Simulation summary

Crystal & Space group & experiment & Functional & Result \\
\hline
ordered Ba₀.₈Sr₀.₂O & No. 87 & - & DFT-HSE06 & calculated Eg (direct) 3.49 eV \\
ZnCu₂GeTeS₃ & No. 8 & - & DFT-HSE06 & calculated Eg (direct) 1.13 eV; bandgap calculated with spin–orbit coupling (SOC) 1.11 eV \\
NaKSe₃ & No. 36 & - & DFT-HSE06 & calculated Eg (direct) 1.55 eV; bandgap calculated with spin–orbit coupling (SOC) 1.39 eV \\
SnS₂ & No. 166 & SnS2 (CdI2 type, P-3m1): smallest direct gap 2.88 eV (single crystal, forbidden direct transitions, optical absorption); SnS2 (berndtite, P-3m1): band gap 2.1 eV & DFT-HSE06 & calculated Eg (direct) 2.50 eV; bandgap calculated with spin–orbit coupling (SOC) 2.26 eV \\
ZnBe3Se4 & P-43m & - & DFT-HSE06 & calculated Eg (direct) 3.56 eV; bandgap calculated with spin–orbit coupling (SOC) 3.41 eV \\
Lu2Mn2O7 & Fd-3m & - & DFT-HSE06 & calculated Eg (direct) 2.80 eV \\
InCaI₃ & No. 63 & - & DFT-HSE06 & calculated Eg (direct) 3.69 eV \\
ZnFeO₅P & No. 9 & - & r²SCAN+U & calculated Eg (direct) 2.52 eV \\
ordered ZnSe₀.₇₅S₀.₂₅ & No. 160 & - & DFT-HSE06 & calculated Eg (direct) 2.48 eV \\
LiB₆C & No. 38 & - & DFT-HSE06 & calculated Eg (direct) 2.34 eV \\
ordered Mg₀.₅Cd₀.₅O & No. 166 & - & DFT-HSE06 & calculated Eg (direct) 3.42 eV; bandgap calculated with spin–orbit coupling (SOC) 2.93 eV \\
γ-Sn₃N₄ & - & band gap 1.6 eV (γ, spinel, direct, approximate), density 7.42 g/cm³ (γ, spinel) & DFT-HSE06 & calculated Eg (direct) 1.77 eV; mass density 7.51 g/cm³; energy above the lowest-energy combination of other phases 237 meV per atom \\
CaBaGe & No. 62 & - & DFT-HSE06 & calculated Eg (direct) 0.67 eV \\
K₂Se₃ & No. 36 & - & DFT-HSE06 & calculated Eg (direct) 1.63 eV \\
Sc₂CaO₄ & No. 62 & - & DFT-HSE06 & calculated Eg (direct) 5.22 eV \\
SnAsSe & No. 12 & - & DFT-HSE06 & calculated Eg (direct) 1.23 eV; bandgap calculated with spin–orbit coupling (SOC) 0.85 eV \\
YNaK₂F₆ & No. 225 & - & DFT-HSE06 & calculated Eg (direct) 8.58 eV \\
stannite InZn₂CuS₄ & No. 121 & - & DFT-HSE06 & calculated Eg (direct) 2.05 eV; bandgap calculated with spin–orbit coupling (SOC) 2.04 eV \\
BaAs₂P & No. 12 & - & DFT-HSE06 & calculated Eg (direct) 1.44 eV \\
scheelite-type VScO₄ & - & VScO4 (I41/amd): optical gap 3.49 eV (77 K, lowest band of the luminescence excitation spectrum) & DFT-HSE06 & calculated Eg (direct) 3.98 eV \\
ZrHfSeS₅ & No. 6 & - & DFT-HSE06 & calculated Eg (direct) 1.88 eV; bandgap calculated with spin–orbit coupling (SOC) 1.75 eV \\
MgK₂H₄ & No. 139 & - & DFT-HSE06 & calculated Eg (direct) 4.92 eV \\
NaBaAs & P-62m & - & DFT-HSE06 & calculated Eg (direct) 1.36 eV \\
AlLiTe₂ & No. 122 & - & DFT-HSE06 & calculated Eg (direct) 3.13 eV; bandgap calculated with spin–orbit coupling (SOC) 2.88 eV \\
In₂CaP₂ & No. 194 & - & DFT-HSE06 & calculated Eg (direct) 1.34 eV; bandgap calculated with spin–orbit coupling (SOC) 1.16 eV \\
Sb₂TeBr & No. 166 & - & DFT-HSE06 & calculated Eg (direct) 0.28 eV \\
LiSi₃P₃ & No. 55 & - & DFT-HSE06 & calculated Eg (direct) 2.21 eV \\
ZnMg₂Te₃ & No. 9 & - & DFT-HSE06 & calculated Eg (direct) 2.92 eV; bandgap calculated with spin–orbit coupling (SOC) 2.63 eV \\
Cu₂Y₃CsTe₆ & No. 12 & - & DFT-HSE06 & calculated Eg (direct) 1.38 eV; mass density 5.38 g/cm³; energy above the lowest-energy combination of other phases 0 meV per atom \\
Li₄P₂O₇ & No. 2 & - & DFT-HSE06 & calculated Eg (direct) 7.69 eV; mass density 2.34 g/cm³; energy above the lowest-energy combination of other phases -10 meV per atom \\
Cu2HgSnTe3Se & Cm & - & HSEsol & calculated Eg (direct) 0.37 eV; mass density 6.76 g/cm³; energy above the lowest-energy combination of other phases 9 meV per atom \\
ordered Rb₀.₇₅Li₀.₂₅Pb & No. 63 & - & DFT-HSE06 & calculated Eg (direct) 0.84 eV; bandgap calculated with spin–orbit coupling (SOC) 0.64 eV \\